HSE06 hybrid DFT predicts that AsBr5Cl6 in P-1 has a computed direct band gap of 2.12 eV and a computed electronic band gap Eg with SOC included of 1.99 eV.
HSE06 hybrid DFT gives Cs2NbAt2Br4 in I4/mmm a computed direct band gap of 1.09 eV.
r2SCAN meta-GGA predicts that KBaYB6O12 in R3 has a computed direct band gap of 5.99 eV.
GW (G₀W₀@r²SCAN) gives scheelite lutetium orthovanadate a computed direct band gap of 4.53 eV, a quasiparticle renormalization factor Z at the VBM of 0.74, a QP weight at the CBM of 0.74, a computed electronic band gap Eg with SOC included of 4.52 eV and a computed minimum vertical band gap in the presence of SOC of 4.52 eV. Experiment gives LuVO4 (I41/amd) a band gap of 3.79 eV (normal-incidence reflectance maximum) and a band gap of 3.8 eV (single crystal).
r2SCAN meta-GGA predicts that Cs2Rb3IO6 in C2/m has a computed direct band gap of 2.40 eV and a computed electronic band gap Eg with SOC included of 2.38 eV.
HSE06 hybrid DFT predicts that CsPmCdTe3 in Cmcm (remark: 4f levels left out) has a computed direct band gap of 2.22 eV, a computed electronic band gap Eg with SOC included of 1.91 eV and a computed minimum vertical band gap in the presence of SOC of 1.98 eV.
r²SCAN+rVV10 predicts that K3AtBr2 in P-3m1 has a computed direct band gap of 3.60 eV, a computed electronic band gap Eg with SOC included of 2.76 eV and a computed minimum vertical band gap in the presence of SOC of 2.76 eV.
HSE06 hybrid DFT gives Cm(NO3)(SO4)·3H2O in P21/m a computed direct band gap of 5.13 eV and a computed electronic band gap Eg with SOC included of 4.37 eV.
r²SCAN+U gives CuPd3F9 in Cc a computed direct band gap of 0.90 eV.
r2SCAN meta-GGA predicts that Li5AlS4 in Pmmn has a computed direct band gap of 4.19 eV.
HSE06 hybrid DFT predicts that AgAuF4 in Immm has a computed direct band gap of 3.60 eV, a computed electronic band gap Eg with SOC included of 3.40 eV and a computed minimum vertical band gap in the presence of SOC of 3.60 eV.
HSE06 hybrid DFT predicts that Bi6PuO12 in R-3 has a computed direct band gap of 3.21 eV, a computed electronic band gap Eg with SOC included of 2.63 eV and a computed minimum vertical band gap in the presence of SOC of 2.68 eV.
HSE06 hybrid DFT gives C16H4N4Cl4 in P-1 a computed direct band gap of 2.28 eV and a computed electronic band gap Eg with SOC included of 2.25 eV.
HSE06 hybrid DFT predicts that Nb3TeBr3Cl4 in P3m1 has a computed direct band gap of 1.59 eV, a computed electronic band gap Eg with SOC included of 1.59 eV and a computed minimum vertical band gap in the presence of SOC of 1.59 eV.
HSE06 hybrid DFT predicts that calcium manganite (CaMnO3) in Cmcm has a computed direct band gap of 2.01 eV. In the lab, CaMnO3 (Pnma) shows an optical gap of 1.55 eV (at room temperature, from the onset of optical conductivity).
HSE06 hybrid DFT gives C7H15NO5 in P21 a computed direct band gap of 6.73 eV and a computed electronic band gap Eg with SOC included of 6.71 eV.